DFT results

DFT (r2SCAN) gives ZrNbGa (P63/mmc) a V/N of 18 A^3/atom.
r2SCAN+rVV10 predicts that P4S5 (P21) has a V/N of 24 A^3/atom. When P4S5 (P21/m) is measured, the volume is 23.20 Å³/atom (diffraction).